DFT results

## CoPd [P-6m2, no. 187], +0.75% [0001] uniaxial strain
DFT-PBE results
density of states N(E) averaged over approximately E_F ± 0.2 eV: 1.065 states/eV per atom
Fermi-surface average of v_F: 3.269 10⁵ m/s
DOS spin polarization near E_F: -74.45 %
largest atomic spin magnetic moment: 2.049 Bohr magnetons
energy relative to the unstrained structure: 0.689 meV/atom
σ (uniaxial, tension positive): 2.093 GPa
experiment: unstrained Co0.5Pd0.5 (alloy, Fm-3m): ordered moment = 1.97 μB (for Co, magnetic diffuse neutron scattering)